## Nb<sub>2</sub>SrBa<sub>3</sub>O<sub>9</sub> (space group P6<sub>3</sub>/mmc), +1.5% uniaxial strain parallel to [1-100]
PET-OMat-S (machine-learned potential) results
atomic volume: 17.4 Å³/atom
experiment: unstrained Nb2SrBa3O9 (P63/mmc): volume 16.33 Å³/atom (diffraction)

## Sb<sub>2</sub>S<sub>2</sub>Te (space group I4/mmm), at a pressure of 3 GPa
DFT (PBE) results
atomic volume: 24.5 Å³/atom

## ordered Si<sub>0.5</sub>Ge<sub>0.5</sub> (space group P3m1), +1.6% equibiaxial strain in (0001)
GFN1-xTB (tight binding) results
atomic volume: 23.6 Å³/atom

## hexagonal Li<sub>3</sub>Sb (space group P6<sub>3</sub>/mmc)
SCAN results
atomic volume: 19.7 Å³/atom
experiment: volume 19.88 Å³/atom (diffraction)

## Ni<sub>2</sub>PtFe (space group P-6m2), +2.4% uniaxial strain parallel to [1-100]
MACE-MPA-0 (machine-learned potential) results
atomic volume: 12.8 Å³/atom

## TaTiHfN<sub>3</sub> (space group P-3m1), -1.5% equibiaxial strain in (0001)
DFT-LDA results
atomic volume: 10.0 Å³/atom

## CaFe2O4 (space group Cmcm), +1% uniaxial strain along [001]
DFT (PBEsol) results
atomic volume: 10.2 Å³/atom

## W<sub>2</sub>Zr<sub>2</sub>C<sub>3</sub> (space group R3m), +0.5% equibiaxial strain in (0001)
r2SCAN meta-GGA results
atomic volume: 12.8 Å³/atom

## Ni<sub>5</sub>Pd<sub>3</sub>Si<sub>8</sub> (space group Cm), +1.5% uniaxial strain parallel to [001]
PET-OMat-S (machine-learned potential) results
atomic volume: 13.3 Å³/atom

## Cd3S2Se (space group I-4m2)
LAK results
atomic volume: 27.8 Å³/atom

## Mg3CdO4 (space group Pm-3m), at 4.5 GPa
CHGNet 0.3.0 (machine-learned potential) results
atomic volume: 10.7 Å³/atom

## Al<sub>5</sub>Rh (space group R-3c)
MACE-MPA-0 (machine-learned potential) results
atomic volume: 14.9 Å³/atom

## Mg2GeSnO6 (space group Cc)
MACE-MPA-0 (machine-learned potential) results
atomic volume: 13.2 Å³/atom

## HFeSe<sub>2</sub> (space group Pnnm)
DFT (PBE) results
atomic volume: 14.3 Å³/atom

## Ru<sub>3</sub>Cr<sub>3</sub>P<sub>2</sub> (space group Pm), -1% equibiaxial strain in (010)
DFT (PBEsol) results
atomic volume: 12.3 Å³/atom

## half-Heusler ZnLiP, -0.5% uniaxial strain parallel to [001]
DFT-LDA results
atomic volume: 14.7 Å³/atom
experiment: unstrained ZnLiP (F-43m): volume 16.08 Å³/atom (diffraction)

## WSiC<sub>2</sub> (space group P-4m2)
DFT (PBEsol) results
atomic volume: 11.8 Å³/atom

## NbTiPb<sub>2</sub>O<sub>6</sub> (space group P4/mmm)
DFT (PBEsol) results
atomic volume: 12.6 Å³/atom

## NbAs (space group P-6m2)
DFT (PBE) results
atomic volume: 17.8 Å³/atom
experiment: NbAs (I41md): volume 17.39 Å³/atom (diffraction)

## Ga<sub>4</sub>NPAs<sub>2</sub> (space group C2)
DFT (PBEsol) results
atomic volume: 18.6 Å³/atom

## InGa2N3 (space group P3m1), +2% biaxial strain in the (0001) plane
GFN1-xTB (tight binding) results
atomic volume: 14.7 Å³/atom

## ordered BaZr<sub>0.5</sub>Ti<sub>0.5</sub>O<sub>3</sub> (space group Fm-3m), +1% equibiaxial strain in (001)
PET-OMat-S (machine-learned potential) results
atomic volume: 14.3 Å³/atom

## SnSi<sub>5</sub>C<sub>6</sub> (space group P3m1)
PET-OMat-S (machine-learned potential) results
atomic volume: 11.4 Å³/atom

## V<sub>2</sub>CoCdO<sub>7</sub> (space group Ima2)
PBE+U results
atomic volume: 11.5 Å³/atom

## hexagonal Na<sub>3</sub>Sb (space group P6<sub>3</sub>/mmc), +1.5% equibiaxial strain in (0001)
PET-OMAD-S (machine-learned potential) results
atomic volume: 29.7 Å³/atom
experiment: unstrained Na3Sb (P63/mmc): volume 29.48 Å³/atom (diffraction)

## 211 MAX phase AlZr<sub>2</sub>C, -2% equibiaxial strain in (0001)
MACE-MPA-0 (machine-learned potential) results
atomic volume: 16.8 Å³/atom

## Mo2CoNiP2 (space group P-62m), at 1.5 GPa
DFT (PBE) results
atomic volume: 12.2 Å³/atom

## rock-salt InP (space group Fm-3m)
GFN1-xTB (tight binding) results
atomic volume: 20.1 Å³/atom
experiment: InP (F-43m): volume 25.27 Å³/atom (diffraction)

## ZrPtS2Se2 (space group P3m1)
rev-vdW-DF2 results
atomic volume: 21.8 Å³/atom

## ordered In<sub>0.5</sub>Ga<sub>0.5</sub>P<sub>0.5</sub>As<sub>0.5</sub> (space group P-4m2), -3.6% equibiaxial strain in (110)
DFT (PBE) results
atomic volume: 24.0 Å³/atom

## Sn3Ge3N8 (space group Pm), -2% biaxial strain in the (001) plane
DFT (PBEsol) results
atomic volume: 13.9 Å³/atom

## ordered Cd<sub>0.5</sub>Zn<sub>0.5</sub>Se<sub>0.5</sub>Te<sub>0.25</sub>S<sub>0.25</sub> (space group P3m1)
optB88-vdW results
atomic volume: 27.4 Å³/atom